Simulation summary

| formula | space group | case | theory | remark | calculated band gap [eV] | experiment |
|---|---|---|---|---|---|---|
| PbZnBiH | P3m1 | - | HSEsol | - | 0.00 | - |
| VNO2F6 | Cmmm | at a pressure of 1 GPa | HSE06+D3 | - | 5.11 | - |
| CsCdZn3As3 | Pmm2 | - | OFR2 | doubtful: the gap is so narrow that the bands may be crossed or inverted | 0.04 | - |
| In3Al3As4P2 | Cm | at 2 GPa | GW (G0W0 from r²SCAN) | - | 1.86 | - |
| MnAl12 | Im-3 | -0.75% uniaxial strain along [111] | PBEsol+DMFT | - | 0.00 | - |
| Mg2FePN4 | Fmm2 | - | optB86b-vdW | - | 0.00 | - |
| In2SbAs | P-6m2 | at a pressure of 2 GPa | HSE06 | - | 0.00 | InAs0.50Sb0.50 (alloy, zinc blende, F-43m): band gap = 0.11 eV (film, 5 K, magneto-infrared transmission) |
| CdS2O7 | P-1 | at the lattice parameters of MgS2O7 | PBEsol | - | 4.42 | - |
| A15 Nb3Sn | Pm-3n | +0.8% uniaxial strain parallel to [001] | HSE06 | - | 0.00 | unstrained Nb3Sn (A15, Pm-3n): band gap = 0 eV (a metal, no gap) |
| CsTlTaCl6 | P3m1 | ε_biax = -1.5% in the (0001) plane | PBEsol | - | 0.00 | - |
| SrN | C2/m | sheared by +6.75% between the [100] and [010] axes | PBEsol | - | 0.00 | - |
| CdGeI4 | C2/m | at a pressure of 4 GPa | HSE06 | - | 2.36 | - |